{"formula": "F2I2O6Sn", "sg": "P2_1", "xc": "HSE06+D3(BJ)", "calculated maximum bandgap in the neighbourhood of the Fermi energy [eV]": 4.966, "calculated ε(lowest unoccupied) − ε(highest occupied) [eV]": 4.966, "experiment": "band gap 4.08 eV"}
{"formula": "Mo2S3Se", "sg": "R3m", "case": "P substituting for Se (site 1 of 2), 1 in 6", "xc": "HSE06+D3(BJ)", "remark": "doubtful: the run may have ended in a false, metastable or unconverged electronic or spin state", "calculated maximum bandgap in the neighbourhood of the Fermi energy [eV]": 0.210, "calculated ε(lowest unoccupied) − ε(highest occupied) [eV]": 0.000, "total magnetic moment per cell [μ_B]": 0.000, "largest local spin magnetic moment μ_spin [μ_B]": 0.081, "experiment": "Mo2S3Se (alloy, P63/mmc): optical gap 1.79 eV (1 layer, photoluminescence)"}
{"formula": "Al2B2P3Sb", "sg": "R3m", "case": "neutral Sb_P (site 3 of 3), 32 atoms per supercell", "xc": "DFT-HSE06", "calculated maximum bandgap in the neighbourhood of the Fermi energy [eV]": 1.172, "calculated ε(lowest unoccupied) − ε(highest occupied) [eV]": 1.172}
{"formula": "Ge2O7SrZr", "sg": "C2", "case": "Al_Ge, site fraction 1/6", "xc": "DFT-r2SCAN", "calculated maximum bandgap in the neighbourhood of the Fermi energy [eV]": 4.129, "calculated ε(lowest unoccupied) − ε(highest occupied) [eV]": 0.584}